DFT results

formula & symmetry & system & method & remark & result & lab value \\
\hline
AlN & - & (10$\bar{1}$0)-oriented surface, 10.9 Å thick film & MS2 & - & computed band gap 2.84 eV & bulk AlN (hexagonal, P63mc): band gap 6.28 eV (0 K) \\
RhCoPtAl3 & Immm & - & PET-OMat-S (machine-learned potential) & - & shear modulus (Hill average) 69.20 GPa; Young's modulus (Hill average) 184.1 GPa; highest zone-centre vibration of the computed cell 359.6 cm⁻¹; Poisson's ratio (Hill average) 0.330; longitudinal speed of sound in a polycrystal 5.483 km/s; transverse speed of sound in a polycrystal 2.761 km/s & - \\
Ru2B3 & P63/mmc & (10-10) surface, 7.5 Å film & PET-MAD-S 1.6 (machine-learned potential) & - & surface energy 2.87 J/m² & - \\
Th$_5$Bi$_3$ & P6$_3$/mcm, hexagonal & - & r²SCAN & - & formation energy -0.52 eV per atom & - \\
rock salt ZrN & Fm$\bar{3}$m, cubic & - & SCAN & - & density of states within about 0.4 eV of the Fermi level 0.313 states/eV per atom & - \\
Na$_2$LiN$_3$O$_6$ & Imm2, orthorhombic & - & r²SCAN & - & electron effective mass 3.83 electron masses & - \\
rock-salt ScSb & Fm-3m & (110) surface, 10.2 Å film & GGA-PBEsol & - & density of states within about 0.2 eV of the Fermi level 0.369 states/eV per atom & - \\
B2 IrAl & Pm-3m & - & GGA-PBEsol & - & volume 13.4 Å³ per atom & - \\
chalcopyrite MgSiN$_2$ & I$\bar{4}$2d, tetragonal & (110)-oriented surface, 8.1 Å thick film & GGA-PBEsol & - & mean distance to the nearest neighbour 1.792 Å; distance between the film's outermost nuclei 6.916 Å; shortest distance between two atoms 1.641 Å & - \\
NbMoSe$_4$ & P$\bar{6}$m2, hexagonal & - & LDA & - & density of states within about 0.4 eV of the Fermi level 0.417 states/eV per atom & - \\
hexagonal CuS & - & substitutional Sb on the Cu site (3-fold site), doped with 5.56% antimony & r²SCAN & doubtful: the cell's symmetry or starting geometry may have kept it from a lower structure & density of states within about 0.4 eV of the Fermi level 0.311 states/eV per atom & - \\
Al$_2$S$_3$ & R$\bar{3}$c, rhombohedral & substitutional Se on the S site, 1 of 18 replaced & GGA-PBE & - & lattice constant a 6.101 Å; lattice constant c 16.52 Å; mean distance from the doped site to its 4 nearest neighbours 2.522 Å; change in volume per atom 1.042 % & - \\
beta-KBiS$_2$ & - & (11$\bar{2}$0)-oriented surface, 4.2 Å thick film & HSE06@PBE & - & ionization energy 5.08 eV & - \\
BaPtSb & P$\bar{6}$m2, hexagonal & - & GGA-PBE & doubtful & density of states within about 0.4 eV of the Fermi level 0.574 states/eV per atom & - \\
CdI2-type HfSe$_2$ & - & substitutional Nb on the Hf site, 1 of 9 replaced & PBE+D3(BJ) & doubtful & net spin moment of the cell 0.320 μB; largest spin moment on one atom 0.136 μB & - \\
RuNiAl6 & P-6m2 & (11-20) surface, 6.3 Å film & r²SCAN & doubtful: it includes the strain energy of another functional's geometry & surface energy 1.36 J/m² & - \\
CuO & P42/mmc & (101) surface, 10.2 Å film & PBE+D3(BJ) & - & work function 5.39 eV & CuO (C2/c): work function 5.34 eV (photoelectric threshold of semiconductor, surface possibly not fully clean) \\
Cd$_8$Te$_3$Se$_5$ & Cm, monoclinic & - & PET-MAD-S 1.6+D3(BJ) (machine-learned potential) & - & formation energy -0.65 eV per atom & - \\
β-Ge$_3$N$_4$ & - & substitutional O on the N site (site 1 of 2), 1 of 16 replaced & WC & doubtful: it includes the strain energy of another functional's geometry & substitution energy -0.33 eV & - \\
Zn$_5$Se$_4$Te & R3m, rhombohedral & (11$\bar{2}$0)-oriented surface, 6.0 Å thick film & GGA-PBEsol & - & electron affinity 3.68 eV & - \\
SnGe$_2$Te$_3$ & Cm, monoclinic & (010)-oriented surface, 8.5 Å thick film & GGA-PBE & - & computed smallest direct gap 0.538 eV & - \\
tetrarooseveltite (BiAsO$_4$) & - & - & LAK & doubtful: it includes the strain energy of another functional's geometry & formation energy -1.54 eV per atom & BiAsO4 (phase not stated): formation enthalpy -795.21 kJ/mol (298.15 K) \\
Al & - & (110)-oriented surface, 14.2 Å thick film & GGA-PBEsol & - & work function 4.14 eV & work function 4.06 eV (fcc, (110) face) \\
Si4GeC2Sn & P3m1 & - & GFN1-xTB (tight binding) & - & bulk modulus 98 GPa & - \\